Calculated properties

When TlYBeBr7 (P-3, No. 147) is calculated with r2SCAN+rVV10, the calculated band gap is 1.45 eV.
We ran r²SCAN on CsCr3O8 (C2/m, No. 12) and found that its calculated band gap is 1.49 eV.
When Li4CaAs2 (R-3m) is calculated with r2SCAN+rVV10, the calculated band gap is 1.33 eV.
When Rb2MnPdCl6 (P4/mmm, No. 123) is calculated with r2SCAN+U+rVV10, the calculated band gap is 0.00 eV.
When FeMoO4 (I41md, No. 109) is calculated with r2SCAN+U, the calculated band gap is 0.48 eV.
We ran HSE on KSbN2 (R-3m, No. 166) and found that its calculated band gap is 2.72 eV.
We ran GGA-PBE on CrSbO4 (I41md) and found that its calculated band gap is 0.00 eV.
When Cs2SrH4 (I4/mmm, No. 139) is calculated with r²SCAN, the calculated band gap is 3.27 eV.
We ran r2SCAN+rVV10 on BaGdCuTe3 (Cmcm, No. 63) and found that its calculated band gap is 0.78 eV.
When moganite (SiO2) is calculated with evGW0, the calculated band gap is 9.85 eV. Experiment gives SiO2 (phase not stated) a band gap of 9.0 eV (300 K).
We ran r2SCAN+D4 on LaTeBr (Pnma, No. 62) and found that its calculated band gap is 1.05 eV.
When Na3Au(N3)2 (P-3m1) is calculated with HSE, the calculated band gap is 1.15 eV.
When RaAc2S4 (Pnma) is calculated with HSE, the calculated band gap is 3.08 eV.
When Cs4CoTiO6 (Amm2) is calculated with r2SCAN+U, the calculated band gap is 1.84 eV.
We ran HSE on cubic KTaO3 and found that its calculated band gap is 3.59 eV. As measured, it has a band gap of 3.6 eV (powder, diffuse reflectance absorption spectroscopy).
We ran GGA-PBE on Li2FeO4 (I-42d, No. 122) and found that its calculated band gap is 0.96 eV.
When ZnTe (F-43m, No. 216) is calculated with r2SCANh, the calculated band gap is 2.34 eV. Measurements on it find a band gap of 2.26 eV (298 K).
When Li2PbF6 (P-31m) is calculated with an optimally tuned hybrid with spin-orbit coupling, the calculated band gap is 8.19 eV.
We ran r²SCAN on MgZnTe2 (I-42d) and found that its calculated band gap is 2.42 eV.
We ran HSE on CoAuSe2Br4 (Cc) and found that its calculated band gap is 1.58 eV.
When Er5Mg3 (Im-3m) (no spin) is calculated with GGA-PBE (remark: 4f levels left out), the calculated band gap is 0.00 eV.
We ran r²SCAN on InBS3 (R-3c, No. 167) and found that its calculated band gap is 0.92 eV.
When RbNaCoO3 (C2/c, No. 15) is calculated with r2SCAN+U, the calculated band gap is 0.97 eV.
When CsLuF4 (P63/mmc, No. 194) is calculated with HSE, the calculated band gap is 8.56 eV.
When LaPdGe (I41md, No. 109) is calculated with r²SCAN, the calculated band gap is 0.00 eV.
We ran r²SCAN on NiI (P-3m1, No. 164) and found that its calculated band gap is 0.00 eV.
We ran r²SCAN on MgRh2B2 (Fddd) and found that its calculated band gap is 0.00 eV.
We ran r²SCAN on BaBeSi2O6 (P1, No. 1) and found that its calculated band gap is 6.21 eV.
We ran r2SCAN0 on double perovskite Cs2KTbCl6 (remark: 4f levels left out) and found that its calculated band gap is 7.62 eV.
When BBr3 (P63/m, No. 176) is calculated with HSE, the calculated band gap is 4.89 eV.
When Rb2LiBiBr6 (C2/m, No. 12) is calculated with HSE, the calculated band gap is 2.02 eV.
When La2SeI4 (C2/m, No. 12) is calculated with DD-r2SCANH with spin-orbit coupling, the calculated band gap is 2.13 eV.